Task: estimate the rVV10 result for rock-salt titanium nitride [Fm-3m] (remark: the same as its TO mode, since it is a metal in this method).
Answer: Γ-point LO phonon wavenumber 496 1/cm

Q: What does RPBE give for L12 Au3Pd?
A: The lattice constant a is 4.140 angstrom.

Task: estimate the HSEsol result for In2EuAs2 [P6_3/mmc].
Answer: net magnetic moment μ 1.40 Bohr magnetons per atom
When it is measured, the saturation moment per atom is 1.38 μB (single crystal, in a saturating field, 2 K, magnetization isotherm).

Q: What does LC-ωPBE give for Mn2ZnAs2 [P-3m1] (on the r2SCAN structure)?
A: The theoretical minimum direct band gap is 5.34 eV.

Task: estimate the HSEsol result for A15 trichromium silicide.
Answer: E_form -0.06 eV/atom
Experiment gives it a formation enthalpy of -30 kcal/mol, or -0.325 eV/atom (298 K).

Task: estimate the G0W0 from r2SCAN result for foordite (tin niobate) (on the r2SCAN structure).
Answer: theoretical minimum direct band gap 3.20 eV

Q: What does HSE06+D3 give for zinc-blende gallium arsenide [F-43m]?
A: The compression modulus is 80 GPa.
Experimentally, it has a bulk modulus of 75.4 GPa (zincblende).

Task: estimate the AM05 result for monoclinic nickel diphosphide.
Answer: theoretical minimum direct band gap 0.25 eV
Experimentally, it has an optical gap of 0.73 eV (300 K, direct).

Q: What does r2SCAN give for YSAG (yttrium scandium aluminum garnet)?
A: The theoretical Eg is 4.95 eV.
In the lab, it shows a band gap of 6.0 eV (garnet, 298 K).

Task: estimate the LAK result for lanthanum copper oxysulfide [P4/nmm].
Answer: lattice constant a 4.027 angstrom and lattice parameter c 8.699 angstrom
Experiment gives it a = 3.996, c = 8.517 Å (powder, X-ray diffraction).

Task: estimate the RPBE result for rock-salt rubidium bromide [Fm-3m].
Answer: longitudinal elastic wave velocity 2.37 km s⁻¹, transverse speed of sound 1.36 km s⁻¹ and TD 123 K
Measurements on it find a longitudinal speed of sound of 2.58 km/s (B1, polycrystal), a transverse speed of sound of 1.37 km/s (B1, polycrystal) and a Debye temperature of 135 K (NaCl structure, 298 K, from Debye-Waller factors, X-ray/neutron diffraction or Mossbauer).

Q: What does AM05 give for AgAsSe2 [R-3m]?
A: The theoretical Eg is 0.00 eV.
Experimentally, AgAsSe2 (rocksalt (B1), Fm-3m) has a band gap of 0.9 eV.